DFT results

the free ion's multiplets run on cubic cesium potassium cerium iodide (Cs2KCeI6) (Fm-3m) finished: effective magnetic moment of the free f ion at 300 K = 2.6 μB
HSE06 run on RbPF6 (Fm-3m) finished: calculated E_gap = 9.31 eV
HSEsol run on orthorhombic potassium zinc telluride (K2Zn3Te4) (C222) finished: calculated E_gap = 2.17 eV
r2SCAN run on SrO (Imm2) finished: V/N = 19.0 Å³ per atom [measured: SrO (Fm-3m): volume = 17.18 Å³/atom (diffraction)]
r2SCAN run on hexagonal Mn-Cu-Ga compound MnCuGa (P63/mmc) finished: net magnetization = 0.00 μB per atom
r2SCAN run on tetragonal EuVO4 (europium orthovanadate) (I41/amd) finished: D_calc = 5.31 g/cc, energy above the convex hull of competing phases = -154 meV/atom, E_coh = 6.02 eV atom⁻¹
r²SCAN+rVV10 run on trigonal CuSrIO6 (P312) finished: ΔE_f = -1.25 eV atom⁻¹
r²SCAN+rVV10 run on hexagonal cesium vanadium bromide (CsVBr3) (P63/mmc) finished: D_calc = 4.59 g/cc, energy above the convex hull of competing phases = -72 meV/atom, E_coh = 3.70 eV atom⁻¹